DFT results

## monoclinic GaAl3N4 (space group Pm)
HSE06 results
theoretical band gap Eg: 4.93 eV
measured: GaAl3N4 (alloy, P63mc): band gap 5.2 eV (film, doped, 295 K, photoluminescence)